CrFCl2 (Immm)
functional: TASK
calculated band-gap energy: 1.49 eV

TiSi3O8 (P2/m), +0.5% biaxial strain in the (001) plane
functional: PBE0
calculated band-gap energy: 3.57 eV

CdMnTe2 (Cm), +2% isotropic strain within the (001) plane
functional: HSE06 hybrid DFT
calculated band-gap energy: 1.87 eV
experiment: unstrained CdMnTe2 (alloy, F-43m): band gap 2.1 eV (293 K, optical absorption edge)

Nb3Ru4Ti (I4/mmm), on the lattice of Nb3Ru4Cu
functional: HSE06 hybrid DFT
calculated band-gap energy: 0.00 eV

BeCu3S4 (P-43m)
functional: HSE06 hybrid DFT
calculated band-gap energy: 0.00 eV

TaCo2 (I4/mmm)
functional: HSE06 hybrid DFT
calculated band-gap energy: 0.00 eV

Ta5V2 (R-3m)
functional: WC
calculated band-gap energy: 0.00 eV

orthorhombic lanthanum tantalate
functional: HSE06 hybrid DFT
calculated band-gap energy: 4.87 eV

NiAl2 (Fm-3m)
functional: PBEsol+DMFT
calculated band-gap energy: 0.00 eV

Zn2Al3GaTe8 (C2)
functional: PBEsol0
calculated band-gap energy: 2.80 eV

Hf2Pt2GaBi (Pmn2_1)
functional: vdW-DF-cx
calculated band-gap energy: 0.82 eV

ScVIr6 (P4/mmm), shear strain of +2.25% between the [100] and [001] directions
functional: DFT-LDA
calculated band-gap energy: 0.00 eV

K4Cu2AsSb (Amm2), -2% [100] uniaxial strain
functional: DD-RSH-CAM
calculated band-gap energy: 1.97 eV

barium bismuthate (P-1)
functional: HSE06 hybrid DFT
remark: doubtful
calculated band-gap energy: 0.51 eV

Zr4Fe2Pt2SbAs3 (C2), ε_biax = -4.5% in the (100) plane, all other strains zero
functional: GGA-PBEsol
calculated band-gap energy: 1.17 eV

Mn2FeCo (Amm2), +1% isotropic strain within the (001) plane
functional: r2SCAN meta-GGA
calculated band-gap energy: 0.00 eV